PBEsol gives monoclinic CrS a spin moment per Cr atom of 1.84 μ_B. In experiments on it, the ordered moment is 3.4 μB (monoclinic, for Cr, neutron diffraction).
PBE0 gives CuSiO₃·H₂O (R3̄) a calculated minimum direct band gap of 5.13 eV. In the lab, CuSiO3·H2O (R-3) shows a band gap of 3.8 eV (rhombohedral dioptase, hexahydrate, powder, 300 K, UV-VIS reflectance).
AFQMC gives NaBH₄ (P4₂/nmc) (r²SCAN-relaxed geometry) (remark: in a supercell of 24 atoms, carried to the infinite crystal by the RPA) a volume of 8.8 Å^3/atom.
r2SCAN predicts that Heusler SnVFe₂ has a formation energy of 0.04 eV per atom.
HSE06+D3 predicts that hexagonal LaBr₃ has a volume of 29.8 Å^3/atom. Experiment gives it a volume of 30.98 Å³/atom (diffraction).
PBE predicts that tetragonal Mo₂N has a formation energy of -0.27 eV per atom. Experiment gives it a formation enthalpy of -81.9 kJ/mol (at 298 K, by combustion calorimetry).
r2SCAN+U gives Mn7SiO12 (I41/acd) an elastic constant C33 of 309 GPa, an elastic constant C44 of 71.7 GPa and an elastic constant C66 of 42.0 GPa.
BLYP predicts that pyrophanite (TiMnO₃) (R3̄) (remark: without LO-TO splitting) has a highest-frequency Γ mode without LO–TO splitting of 615 1/cm. Experiment gives TiMnO3 (R-3) a highest zone-centre phonon of 684 cm⁻¹ (ilmenite, ceramic, 300 K, Raman spectroscopy).